* CdI2-type PdTe$_{2}$: PET-OMAD-S (machine-learned potential) V/N 23.8 Å^3/atom [experiment: volume = 23.90 Å³/atom (113 K, diffraction)]
* F5 O1 Pb2 (C2/m, No. 12): SevenNet-l3i5 (machine-learned potential) Hill-averaged shear modulus G$_{H}$ 19.14 GPa, Young's modulus (Voigt–Reuss–Hill average) 48.35 GPa, ν$_{VRH}$ 0.263, polycrystalline P-wave velocity 3.047 km/s, S-wave velocity of the polycrystalline material 1.728 km/s, Debye temperature derived from elastic moduli 222.4 K
* KYS2 (R-3m), +3% biaxial strain in the (0001) plane, other dimensions held: PET-OMat-S (machine-learned potential) strain-induced change in total energy 15.91 meV/atom, average of the two in-plane principal stresses (tension taken as positive) 3.063 GPa
* CdSiAsCl (P3m1): MS2 (remark: doubtful: the average over energy may be far from the value at the Fermi level itself, and can even change the other way) D(E) averaged from about 0.2 eV below to about 0.2 eV above E$_{F}$ 0.172 states/eV per atom